Simulation summary

revTPSS run on Sr2CuPd3P4 in #115, (001)-plane biaxial strain: +3%, cell clamped out of plane (remark: doubtful) finished: D(E) averaged from about 0.2 eV below to about 0.2 eV above EF = 0.404 states/eV per atom
mBEEF run on KAlSiO4 in #82, (001)-plane biaxial strain: -1.5%, cell clamped out of plane finished: hole effective mass (harmonic mean over directions) = 2.627 m0, median photon energy of the optical transitions = 14.08 eV
r2SCAN-L run on HfTa in Pm-3m, -1.5% biaxial strain in the (001) plane (remark: doubtful) finished: strain-induced change in total energy = -2.954 meV per atom
PET-OMAD-S (machine-learned potential) run on Ba3In2O6 in I4/mmm, +1.5% uniaxial strain along [100] finished: average volume per atom = 17.2 Å³/atom [expt.: unstrained Ba3In2O6 (I4/mmm): volume = 17.33 Å³/atom (diffraction)]
r²SCAN run on Ni3PdPt4Ga4 in #8 finished: mean distance d_avg of the 9 nearest atoms from the Ga site = 2.615 Å
evGW@r2SCAN run on Cd3Hg2S5 in #44 finished: calculated band gap = 1.16 eV
GGA-PBEsol run on In5Ga3Te8 in #6, (001)-plane biaxial strain: +1.5%, cell clamped out of plane finished: average in-plane stress (tensile positive) = 1.384 GPa
HSE run on BaLi4As2 in #166 finished: calculated direct band gap = 1.822 eV, hole effective mass (harmonic mean over directions) = 0.400 m0
r²SCAN run on Pb2ZnHgTe4 in #10 finished: calculated band gap = 0.00 eV
GGA-PBEsol run on sodium chromate in #148, -0.5% (0001) biaxial strain finished: lowest optical phonon frequency at Γ (imaginary shown as negative) = 40.44 cm⁻¹, average high-frequency dielectric constant = 2.658, polarization-averaged long-wavelength refractive index = 1.630, birefringence n∥ − n⊥ relative to the optic axis = 0.003 [expt.: unstrained Na2CrO4 (Cmcm): refractive index = 1.765 (powder, at 589 nm, least principal value, grain immersion in white light)]
SevenNet-0 (machine-learned potential) run on ScHfTaO6 in P-31c finished: average volume per atom = 12.3 Å³/atom
HSE run on tungsten diselenide in #187, sheared by +3.6% between the [11-20] and [1-100] axes finished: calculated band gap = 1.61 eV [expt.: unstrained WSe2 (P63/mmc): band gap = 1.16 eV (single crystal, indirect, photocurrent spectroscopy)]
r²SCAN run on Au4Si3Sb in #139 finished: formation energy = 0.20 eV per atom
GGA-PBEsol run on Mg2PdO3 in #71, sheared by +6.75% between the [100] and [010] axes finished: D(E) averaged from about 0.2 eV below to about 0.2 eV above EF = 0.617 states/eV per atom, strain-induced change in total energy = 11.14 meV per atom, shear stress σs = 5.277 GPa
MACE-MPA-0 (machine-learned potential) run on InCo5S8 in C2/m finished: average volume per atom = 15.7 Å³/atom
r²SCAN run on V15Co in #65 finished: D(E) averaged from about 0.4 eV below to about 0.4 eV above EF = 1.375 states/eV per atom
GGA-PBEsol run on Rb2PbTe2 in #72 finished: average volume per atom = 45.5 Å³/atom
vdW-DF-C09 run on PtNiCu3Al5 in #99 finished: calculated band gap = 0.00 eV
GGA-PBEsol run on InAl3BP5 in #160, in the InAl3BAs5 lattice finished: median photon energy of the optical transitions = 4.082 eV
r²SCAN run on W3Ti2Si2C7 in #160, uniaxial [0001] strain of -1% finished: D(E) averaged from about 0.4 eV below to about 0.4 eV above EF = 0.370 states/eV per atom, strain-induced change in total energy = 0.957 meV per atom, uniaxial stress (tension positive) = -2.696 GPa
GGA-PBEsol run on Mn7Si in Fm-3m (remark: doubtful) finished: D(E) averaged from about 0.2 eV below to about 0.2 eV above EF = 1.298 states/eV per atom, spin polarization near the Fermi level = 10.76 %, largest on-site spin moment = 1.455 μB
HSE run on YCuSnS3 in P21/m, +1.5% biaxial strain in the (001) plane finished: unit-cell parameter a = 4.082 Å, cell length b = 10.40 Å, lattice parameter c = 6.642 Å, ρ = 4.513 g cm⁻³, average nearest-neighbor distance = 2.467 Å, shortest center-to-vertex distance in the Sn coordination polyhedron = 2.677 Å
TASK run on SnGeSi6 in #82, +2.4% (100) biaxial strain finished: hole effective mass (harmonic mean over directions) = 0.168 m0
HSE06+D3 run on perfluoropentacene in #14, -1% (010) biaxial strain finished: longest F bond length in the first coordination shell = 1.337 Å, out-of-plane strain normal to (010) = 1.549 %
PET-OMAD-S (machine-learned potential) run on Nb3Mo3GaGe in #146 finished: bulk elastic modulus = 188 GPa
GGA-PBEsol run on KErO2 in #166, uniaxial [0001] strain of +0.8% (remark: doubtful: the cells may be in different spin or electronic states, so their differences needn't come from the stated change) finished: largest on-site spin moment = 2.809 μB, strain-induced change in total energy = 0.416 meV per atom, uniaxial stress (tension positive) = 1.274 GPa
r2SCAN+rVV10 run on MgCu2Cl6 in C2/m finished: ρ = 3.206 g cm⁻³, average nearest-neighbor distance = 2.312 Å, unit-cell parameter a = 14.78 Å, cell length b = 3.649 Å, lattice parameter c = 7.226 Å, lattice parameter β (conventional cell) = 104.6 °
HSE run on CrAu2 in #139 finished: formation energy = -0.12 eV per atom
r²SCAN run on GaAlPSb in #115 finished: transverse sound velocity vt of the polycrystalline aggregate = 3.153 km/s, Debye temperature (elastic) = 358.6 K
PET-OMAD-S (machine-learned potential) run on HgInAsSe in R3m finished: formation energy = -0.22 eV per atom
PBE0-1/3 run on Cd3HgTe4 in #38 (remark: doubtful: it includes the strain energy of another functional's geometry) finished: energy per atom referenced to the I-42m atomic arrangement = -0.136 meV per atom
GAM run on W2S3Te, sheet finished: hole effective mass (harmonic mean over directions) = 0.564 m0